DFT results

| crystal | space group | system | method | remark | result | lab value |
|---|---|---|---|---|---|---|
| wurtzite-derived zinc silicon nitride | - | - | DFT (PBE) | - | computed smallest valence-to-conduction band gap at the same k-point 3.485 eV | - |
| ordered Mg0.25Hg0.25Zn0.5S | #156 | +2.4% equibiaxial strain in (0001) | PET-OMat-S (machine-learned potential) | - | cell volume per atom 23.2 Å³/atom | - |
| 1T-tin(IV) selenide | - | - | DFT-LDA | - | cell volume per atom 24.7 Å³/atom | volume = 25.74 Å³/atom (diffraction) |
| SrBiSbO6 | #149 | - | r2SCAN meta-GGA | - | lowest zone-center optical phonon frequency (negative if imaginary) 109.6 cm^-1; one-third of the trace of the high-frequency dielectric tensor 3.664; isotropically averaged refractive index n(λ → ∞) 1.914 | - |
| FeCo3PtNi3 | #115 | - | DFT (PBEsol) | - | unit-cell parameter a 3.574 angstrom; cell length c 6.975 angstrom; crystal density 11.25 g/cm³; average distance from each atom to its closest neighbor 2.473 angstrom | - |
| Co15Al4 | #123 | -2% equibiaxial strain in (001) | DFT (PBEsol) | - | N(E) within ~0.4 eV of EF 1.450 states/eV per atom; spin polarization near EF -65.65 %; largest atomic spin magnetic moment 1.802 μB; strain energy 1.717 meV per atom; avg. in-plane stress (+ = tension) -1.358 GPa | - |
| SnSrTi2O6 | #99 | - | DFT (PBEsol) | - | hole effective mass mh* harmonically averaged over directions 0.673 m_e | - |
| ordered SnCdSe0.5Te1.5 | #25 | -1.2% [001] uniaxial strain | rev-vdW-DF2 | - | cell volume per atom 28.8 Å³/atom | - |
| Mn5Pd15B | #99 | - | DFT (PBE) | - | magnetic moment 0.24 μB/atom | - |
| ordered InP0.2As0.8 | #82 | [100] axis strained by -3%, remaining dimensions unchanged | DFT-LDA | - | average distance from each atom to its closest neighbor 2.541 angstrom; minimum first-shell coordination distance d_min of P 2.503 angstrom; longest P–neighbour distance in the first coordination sphere 2.509 angstrom | - |
| TiTaSiGe | #47 | -1% equibiaxial strain in (001) | rev-vdW-DF2 | - | N(E) within ~0.2 eV of EF 0.467 states/eV per atom; strain energy 1.798 meV per atom; avg. in-plane stress (+ = tension) -1.896 GPa | - |
| ScGaO3 | #155 | - | DFT (PBE) | - | effective mass of electrons 0.42 m_e | - |
| GeS | - | sheet, +2.4% biaxial strain in its plane | DFT (PBEsol) | - | E_vac − E_VBM 4.94 eV | - |
| Al3Ni2 | #123 | - | SevenNet-0 (machine-learned potential) | - | cell volume per atom 12.9 Å³/atom | - |
| rhombohedral germanium monoselenide | #160 | - | DFT (PBE) | - | computed band gap 0.49 eV | GeSe (Pnma): band gap = 1.08 eV (indirect) |
| ordered Ga0.5Al0.5P0.5Sb0.5 | #160 | +3% (10-10) biaxial strain, out-of-plane dimension fixed | PET-OMat-S (machine-learned potential) | without LO-TO splitting | top zone-centre optical mode 345 cm^-1 | - |
| MgSn3O4 | I4mm | - | PBE0@PBE | - | computed smallest valence-to-conduction band gap at the same k-point 3.413 eV | - |
| KTaO3 | R-3 | - | DFT (PBEsol) | - | crystal density 5.879 g/cm³; average distance from each atom to its closest neighbor 2.079 angstrom; unit-cell parameter a 5.438 angstrom; cell length c 17.73 angstrom; average distance from the K site to its 6 nearest neighbors 2.716 angstrom | KTaO3 (cubic, Pm-3m): density = 7.015 g/cm³ (single crystal) |
| Lu2ScAlO6 | #87 | under 9 GPa pressure | SevenNet-0 (machine-learned potential) | - | cell volume per atom 10.6 Å³/atom | - |
| PbSrHf2O6 | #38 | - | DFT-LDA | - | computed smallest valence-to-conduction band gap at the same k-point 3.736 eV | - |
| Al2Cu | #123 | - | r2SCAN meta-GGA | doubtful: it includes the strain energy of another functional's geometry | ΔE (vs. I4/mcm phase) 117.3 meV per atom | - |
| Pb4Ga | #139 | - | PET-MAD-S 1.6 (machine-learned potential) | - | cell volume per atom 29.0 Å³/atom | - |
| aluminium sulfide | #148 | at the lattice parameters of Cr2S3 | r2SCAN meta-GGA | - | lowest zone-center optical phonon frequency (negative if imaginary) 174.6 cm^-1 | - |
| ordered Hf0.5Zr0.5N | #123 | -0.8% equibiaxial strain in (001) | PET-MAD-S 1.6 (machine-learned potential) | - | cell volume per atom 11.7 Å³/atom | - |
| ordered Hf0.4Ti0.6N | #166 | - | WC | - | N(E) within ~0.2 eV of EF 0.378 states/eV per atom | - |
| Ti3MoAl8 | #38 | +1.5% [100] uniaxial strain | DFT-LDA | - | N(E) within ~0.4 eV of EF 0.580 states/eV per atom | - |
| Hf3Nb3CN5 | #156 | - | PET-OMat-S (machine-learned potential) | - | incompressibility 262 GPa | - |
| HfMo3N4 | #123 | - | DFT (PBEsol) | - | N(E) within ~0.2 eV of EF 0.642 states/eV per atom | - |
| Ba5V3Ni2O15 | #164 | - | r2SCAN meta-GGA | - | magnetic moment 0.12 μB/atom | - |
| Sn2Si | Imma | +1% uniaxial strain along [010] | vdW-DF | - | N(E) within ~0.2 eV of EF 0.113 states/eV per atom; strain energy 0.586 meV per atom; stress along the uniaxial loading direction (positive for tension) 0.570 GPa | - |
| Ca2HfSnO6 | #225 | - | SevenNet-0 (machine-learned potential) | - | cell volume per atom 13.6 Å³/atom | - |
| GeBi2Te4 | I-4m2 | - | PET-MAD-S 1.6 (machine-learned potential) | - | formation energy -0.07 eV atom⁻¹ | GeBi2Te4 (R-3m): formation enthalpy = -149.8 kJ/mol (298 K, EMF) |